First-principles data

Compound; Space group; Functional; Remark; Result; lab value
Ag2CdSnS2Se2; Fmm2; r²SCAN; -; min. optical phonon freq. at Γ (imag. as negative) 28.56 cm-1; -
CS2 (carbon bisulfide); #64; r²SCAN+D3(BJ); without LO-TO splitting; highest Γ-point phonon frequency 1577 cm-1; highest zone-centre phonon = 1530 cm⁻¹ (ATR infrared)